* rhombohedral Mg₂MoInO₆ (space group R3): LDA (remark: doubtful: it includes the strain energy of another functional's geometry) formation energy -2.51 eV per atom
* Cu3NbSe4 (space group I-42m): SCAN (remark: doubtful: it includes the strain energy of another functional's geometry) formation energy -0.41 eV per atom
* inverse Heusler Mn₂CoGe, -2.25% biaxial strain in the (001) plane: HSE06 theoretical band gap 0.00 eV
* C4H9NSe3 (space group P212121): DD-PBE0 theoretical band gap 2.79 eV
* TiTaNiCu2 (space group P4/nmm), -3.6% biaxial strain in the (110) plane: PBEsol density of states within about 0.2 eV of the Fermi level 0.565 states/eV per atom, energy relative to the unstrained cell 41.25 meV/atom, mean in-plane stress, positive in tension -14.37 GPa
* tetragonal caesium lead bromide (space group P4/mbm): r²SCAN hole mass (harmonic mean over directions) 0.244 m_e; vs experiment: CsPbBr3 (Pnma): hole mass = 0.26 m_e (angle-resolved photoelectron spectroscopy)
* SnBiS (space group C2/m): r2SCAN+rVV10 density 6.608 g/cm³, mean distance to the nearest neighbour 2.609 Å, lattice constant a 15.31 Å, lattice constant b 3.520 Å, lattice constant c 7.379 Å, β of the conventional cell 114.6 °
* cubic triplatinum tetroxide (space group Pm-3n), -1% uniaxial strain along [001]: PBEsol volume 12.4 Å³ per atom